First-principles data

Q: What does DFT-PBEsol give for Ag2CO3 (P21/m) (+1% uniaxial strain along [001]) (remark: doubtful: it relaxed to a cell whose proportions differ from the given one's by over 8%)?
A: The volume is 12 Å³ per atom.
Experiment gives unstrained Ag2CO3 (P21/m) a volume of 12.57 Å³/atom (diffraction).

Q: What does DFT-HSE06 give for rock-salt HfN (Fm-3m)?
A: The volume is 12 Å³ per atom.
When it is measured, the volume is 11.53 Å³/atom (diffraction).

Task: estimate the SCAN+rVV10 result for Ba₂IrZnSe₆ (Fm3̄m, no. 225).
Answer: volume 25 Å³ per atom

Q: What does LAK give for δ-AuSn (uniaxially strained by +0.75% along [0001])?
A: The volume is 25 Å³ per atom.
In the lab, unstrained AuSn (P63/mmc) shows a volume of 22.35 Å³/atom (diffraction).

Q: What does DFT-HSE06 give for Ti₂Nb₄Mo₈AlAg (C2/m, no. 12) (uniaxially strained by +1.6% along [100])?
A: The volume is 16 Å³ per atom.

Q: What does DFT-r2SCAN give for Pd₂Au₅AgHg (P1, no. 1)?
A: The volume is 17 Å³ per atom.

Q: What does PET-MAD-S 1.6+D3(BJ) (machine-learned potential) give for RaSnCl₆ (R3̄, no. 148)?
A: The volume is 27 Å³ per atom.

Task: estimate the DFT (LDA) result for Nb₂VSi₂ (P4/mbm, no. 127).
Answer: volume 15 Å³ per atom

Task: estimate the DFT-PBEsol result for C15 LuNi₂.
Answer: volume 14 Å³ per atom
In the lab, LuNi2 (Fd-3m) shows a volume of 14.81 Å³/atom (diffraction).

Task: estimate the DFT-PBEsol result for Ge2Si11C (Imm2) (at 6 GPa).
Answer: volume 18 Å³ per atom

Q: What does DFT-PBEsol give for RuFeP₄ (P2/m, no. 10) (+1% (001) biaxial strain)?
A: The volume is 14 Å³ per atom.

Task: estimate the DFT-PBEsol result for CaSn₂Bi₂ (R3̄m, no. 166) (-2% (101̄0) biaxial strain).
Answer: volume 31 Å³ per atom